First-principles data

WNbS2Se2 (P3m1, no. 156), -2.4% equibiaxial strain in (0001), other strain components zero by MS2 → density of states within about 0.2 eV of the Fermi energy 0.442 states/eV per atom
PtNbSe2Te2 (Pm, no. 6), in the unit cell of VPtSe2Te2 by PBE+D3(BJ) → density of states within about 0.2 eV of the Fermi energy 0.581 states/eV per atom
FeNi (P-6m2, no. 187) by PBE → density of states within about 0.2 eV of the Fermi energy 0.911 states/eV per atom, average band velocity magnitude at EF 3.225 10⁵ m/s, spin polarisation in the vicinity of the Fermi level -42.70 %, largest single-site spin moment (m_max) 2.386 Bohr magnetons [experimental value: FeNi (alloy, Fm-3m): ordered moment 2.6 μB (for Fe, neutron diffuse scattering)]
Heusler Co2ZnGe, under an applied pressure of 8 GPa by LDA → density of states within about 0.2 eV of the Fermi energy 0.742 states/eV per atom, average band velocity magnitude at EF 2.629 10⁵ m/s
GeSi7 (R3), +2.4% biaxial strain in the (0001) plane by PBE → density of states within about 0.2 eV of the Fermi energy 0.098 states/eV per atom
ordered Ta0.5Nb0.5STe (P-6m2, no. 187), (0001) in-plane biaxial strain of -3% by PBE+D3(BJ) → density of states within about 0.2 eV of the Fermi energy 1.022 states/eV per atom, elastic strain energy 19.45 meV per atom, mean in-plane normal stress in the tension-positive convention -4.018 GPa
Mo2WAl (P2/m, no. 10), (100) in-plane biaxial strain of -0.8% by r2SCAN → density of states within about 0.2 eV of the Fermi energy 0.640 states/eV per atom, average band velocity magnitude at EF 4.350 10⁵ m/s, elastic strain energy 3.008 meV per atom, mean in-plane normal stress in the tension-positive convention -3.623 GPa
TiSi2C2Sn (P3m1), at 2 GPa by vdW-DF → density of states within about 0.2 eV of the Fermi energy 0.408 states/eV per atom, largest single-site spin moment (m_max) 0.205 Bohr magnetons
VTa4C5 (C2/m, no. 12), under an applied pressure of 6 GPa by PBE → density of states within about 0.2 eV of the Fermi energy 0.361 states/eV per atom
Al2AgPd4Li (R-3m, no. 166) by PBE → density of states within about 0.2 eV of the Fermi energy 0.390 states/eV per atom
O3-VNaS2 (R-3m, no. 166) by PBE (remark: not the ground state) → density of states within about 0.2 eV of the Fermi energy 1.037 states/eV per atom, average band velocity magnitude at EF 0.808 10⁵ m/s, spin polarisation in the vicinity of the Fermi level 99.86 %, largest single-site spin moment (m_max) 1.787 Bohr magnetons
ordered PbGe0.5Sn0.5 (Pmm2, no. 25) by PBE → density of states within about 0.2 eV of the Fermi energy 0.281 states/eV per atom